Formula & Symmetry & System & Theory & Remark & Theoretical energy band gap [eV] & experiment \\
\hline
SO3 & P21/c & +4.5% shear strain between [001] and [010] & DD-RSH-CAM & - & 10.92 & - \\
KNaHfF$_6$ & P312, No. 149 & - & r2SCAN+SOC & - & 8.07 & - \\
In$_3$AlNP$_3$ & Cm, No. 8 & - & optB88-vdW & - & 0.00 & - \\
R-diniobium pentoxide & C2/m, No. 12 & +1% [010] uniaxial strain & HSE06 & - & 3.68 & unstrained Nb2O5 (orthorhombic, Pbam): band gap 3.5 eV \\
Sc2CS & R3m & +1% biaxial strain in the (0001) plane & TASK & - & 0.76 & - \\
TiPtAu & I4mm, No. 107 & - & PBEsol+DMFT & - & 0.00 & - \\
LiLaTe$_2$ & P$\bar{3}$m1, No. 164 & - & GW (G0W0@r2SCAN) & - & 1.92 & - \\
TiRhAs & F$\bar{4}$3m, No. 216 & - & PBEsol & - & 0.82 & - \\
2H-molybdenum(IV) telluride & P6$_3$/mmc, No. 194 & -3% biaxial strain in (0001), no Poisson relaxation & HSE06 & - & 1.08 & unstrained MoTe2 (2H, P63/mmc): band gap 0.86 eV (300 K, near-infrared transmission in diamond anvil cell) \\
NiY$_2$GeO$_6$ & R$\bar{3}$, No. 148 & - & HSE06 & - & 4.94 & - \\
KC2O2 & C2/m & on the lattice of RbC2O2 & HSE06 & - & 4.27 & - \\
K2PtC2 & P-3m1 & - & PBEsol & - & 0.87 & - \\
AgHg$_2$GaTe$_4$ & I$\bar{4}$2m, No. 121 & under biaxial strain of -2.4% in the (001) plane & r2SCAN+D3(BJ)-ATM+SOC & - & 0.00 & - \\
MgLaCu2 & Fm-3m & - & TM & - & 0.00 & - \\
Ca$_2$LuS$_3$ & P$\bar{3}$m1, No. 164 & - & HSE06 & - & 0.00 & - \\
K$_3$HCl$_2$ & P$\bar{3}$m1, No. 164 & +1.5% [11$\bar{2}$0] uniaxial strain & LDA & - & 3.19 & - \\
Zr$_2$AuP & Amm2, No. 38 & - & HSE06 & - & 0.00 & - \\
Ti2LiSb3 & P-4m2 & - & r2SCAN & - & 0.00 & - \\
ordered Sc$_{0.5}$In$_{0.25}$Al$_{0.25}$N & C2/m, No. 12 & uniaxially strained by -2.4% along [100], zero transverse strain & HSE06 & - & 2.71 & - \\
Ga$_2$AlAsSb$_2$ & Imm2, No. 44 & at the lattice parameters of Ga$_2$AlPSb$_2$ & LAK & - & 1.18 & - \\
K$_2$AuCoO$_4$ & Pm, No. 6 & - & PBEsol & - & 0.55 & - \\
hafnium(IV) sulfide (HfS$_2$) & R$\bar{3}$m, No. 166 & -0.5% [0001] uniaxial strain & PBE0 & doubtful: the step to a band edge, which was taken from another method's bands, may not hold here & 2.69 & unstrained HfS2 (phase not stated): band gap 1.96 eV (single crystal, 298 K, indirect, E perpendicular to c, optical transmission) \\
PbMg3SeTe3 & Pmm2 & - & DD-r2SCANH & - & 2.36 & - \\
TiAg5 & P4/mmm & on the lattice of ZrAg5 & r2SCAN & - & 0.00 & - \\
NaGaIn2Cl6 & R-3 & - & optB88-vdW & - & 1.99 & - \\
beryllium peroxide (BeO$_2$) & Pa$\bar{3}$, No. 205 & - & HSE06 & - & 6.38 & - \\
RbIn$_2$ClBr$_2$ & I4/mmm, No. 139 & at the lattice parameters of KIn$_2$ClBr$_2$ & HSE06 & - & 2.38 & - \\
Ba$_3$Ti$_2$Se$_6$ & I4/mmm, No. 139 & - & MS-B86bl & - & 0.00 & - \\
InAl$_4$NAs$_4$ & R3m, No. 160 & at the lattice parameters of InGa$_4$NAs$_4$ & r2SCAN & doubtful: the gap is so narrow that the bands may be crossed or inverted & 0.12 & - \\
WCuAl & Fmmm, No. 69 & - & LDA & - & 0.00 & - \\
Ca2Al2O5 & Ima2 & - & HSE06 & - & 5.30 & - \\
Ca3AsBrCl2 & P4/mmm & on the lattice of Ca3SbBrCl2 & HSE06 & - & 2.82 & - \\